Compound & Space group & System & Method & Remark & Result & measured \\
\hline
ordered W$_{0.5}$Mo$_{0.5}$SeTe & P$\bar{6}$m2, hexagonal & - & GLLB-SC & - & average electron effective mass 0.44 m_0 & - \\
Sn$_3$S$_5$Se & P3m1, trigonal & (0001) in-plane biaxial strain of -2.25% & DFT-LDA & - & average electron effective mass 0.31 m_0 & - \\
ordered ZnS$_{0.5}$Se$_{0.5}$ & P3m1, trigonal & - & DFT (PBEsol) & - & formation energy per atom -0.72 eV per atom & - \\
Cs2NaBiF6 & P4/mmm & - & AM05 & - & V/N 20.9 Å³ per atom & Cs2NaBiF6 (Fm-3m): volume = 19.40 Å³/atom (diffraction) \\
ZrWSSe$_3$ & P3m1, trigonal & - & PBE+D3(BJ) & - & formation energy per atom -0.86 eV per atom & - \\
ordered In$_{0.5}$Ga$_{0.5}$S$_{0.5}$Se$_{0.5}$ & - & sheet & HSEsol & - & ionization potential 6.42 eV & - \\
W$_2$MoS$_5$Se & - & sheet, uniaxially strained by +1% along a shortest lattice vector & DFT (PBEsol) & - & unit-cell parameter a 5.535 Å; b-axis length 9.474 Å; mean nearest-neighbor separation 2.408 Å; thickness between the outermost atoms 3.277 Å; shortest S nearest-neighbour distance 2.392 Å; longest S–neighbour distance in the first coordination sphere 2.407 Å & - \\
BiSc$_6$AlN$_8$ & Pmm2, orthorhombic & - & revPBE & - & N(E) within ~0.4 eV of E$_F$ 0.073 states/eV per atom & - \\
Rb$_2$AgInBr$_6$ & Fm$\bar{3}$m, cubic & - & TPSS & - & V/N 34.2 Å³ per atom & - \\
ordered Ga$_{0.5}$Al$_{0.5}$P & P$\bar{4}$m2, tetragonal & [100] axis strained uniaxially by +1.5% & DFT (PBEsol) & - & V/N 20.4 Å³ per atom & - \\
Ga2AlSbAs2 & I-4m2 & - & DFT (PBEsol) & - & min. optical phonon freq. at Γ (imag. as negative) 55.15 cm-1 & - \\
ordered Si$_{0.75}$Ge$_{0.25}$O$_2$ & P2, monoclinic & - & PBEsol+U & - & average electron effective mass 0.42 m_0 & - \\
ordered Sn$_{0.5}$Si$_{0.5}$O$_2$ & P$\bar{4}$2$_1$m, tetragonal & (001) in-plane biaxial strain of +0.75% & PBE+D3 & - & average electron effective mass 0.26 m_0 & - \\
Ag$_2$CdVF$_7$ & Imma, orthorhombic & - & PBE+U & - & total magnetic moment per atom 0.18 μB/atom & - \\
tungsten disulfide (WS$_2$) & - & sheet & DFT (PBE) & without LO-TO splitting & highest phonon wavenumber at q = 0 (without LO–TO splitting) 428 cm-1 & - \\
lanthanum hexaboride (LaB$_6$) & Pm$\bar{3}$m, cubic & using the EuB$_6$ cell parameters & r2SCAN meta-GGA & - & min. optical phonon freq. at Γ (imag. as negative) 190.8 cm-1 & - \\
Pb$_4$GeSeTe$_4$ & R3m, rhombohedral & (0001) in-plane biaxial strain of +0.8% & DFT (PBEsol) & - & unit-cell parameter a 4.455 Å; c-axis lattice parameter 54.22 Å; ρ 7.970 g cm⁻³; mean nearest-neighbor separation 3.086 Å; shortest Se nearest-neighbour distance 2.961 Å; longest Se–neighbour distance in the first coordination sphere 3.017 Å & - \\
ordered InGa$_{0.5}$Al$_{0.5}$O$_3$ & Cm, monoclinic & - & DFT-LDA & - & V/N 11.0 Å³ per atom & - \\
Ca$_2$LuNi$_3$O$_7$ & Pmmm, orthorhombic & - & PBE+U & - & V/N 12.2 Å³ per atom & - \\
K$_2$AgSbI$_6$ & Fm$\bar{3}$m, cubic & - & r2SCAN meta-GGA & - & V/N 42.6 Å³ per atom & - \\
CuAu-type In$_{0.5}$Ga$_{0.5}$P & - & - & HSE06 hybrid DFT & - & computed band gap E$_g$ 1.61 eV & In0.5Ga0.5P (phase not stated): band gap = 1.83 eV (p-type layer in tandem cell) \\
Hf$_2$TiN$_3$ & Immm, orthorhombic & (001) in-plane biaxial strain of +1.6% & PET-OMat-S (machine-learned potential) & - & V/N 11.3 Å³ per atom & - \\
wurtzite CuCl & P63mc & -1% biaxial strain in the (0001) plane & DFT (PBE) & - & E$_{strained}$ − E$_{unstrained}$ 0.952 meV/atom; mean biaxial stress (tension positive) -0.596 GPa & - \\
RbVWO6 & #46 & - & r2SCAN meta-GGA & - & total magnetic moment per atom 0.00 μB/atom & - \\
PbSi$_4$C$_5$ & I$\bar{4}$, tetragonal & - & DFT (PBEsol) & - & Debye characteristic temperature from elastic data 766.5 K & - \\
ordered In$_{0.25}$Ga$_{0.25}$Al$_{0.5}$Sb & P1, triclinic & P1 configuration, 58% heteroatomic pairs & DFT (PBE) & doubtful: it includes the strain energy of another functional's geometry & formation energy per atom -0.15 eV per atom & - \\
Sn4C3Ge & R3m & - & DFT-LDA & doubtful: it includes the strain energy of another functional's geometry & formation energy per atom 0.82 eV per atom & - \\
NiAg3In8 & C2 & +0.5% uniaxial strain along [001] & DFT (PBEsol) & - & longest In–neighbour distance in the first coordination sphere 3.778 Å; average Poisson strain -0.176 % & - \\
simple cubic antimony & - & under 3 GPa & PET-OMAD-S (machine-learned potential) & - & V/N 27.4 Å³ per atom & Sb (Pm-3m) at ambient pressure: volume = 31.55 Å³/atom (diffraction) \\
HfSe2 & - & sheet, +1% biaxial strain in its plane & DFT (PBEsol) & - & computed direct gap E$_g$,dir 1.145 eV & - \\
Sb2Te3 & - & sheet, +0.8% uniaxial strain along a shortest lattice vector & DFT (PBE) & - & E$_{strained}$ − E$_{unstrained}$ 0.328 meV/atom; uniaxial stress as force per unit width (positive for tension) 0.436 N/m & - \\
AgCuCoF$_6$ & P4$_2$nm, tetragonal & - & r2SCAN meta-GGA & - & total magnetic moment per atom 0.56 μB/atom & - \\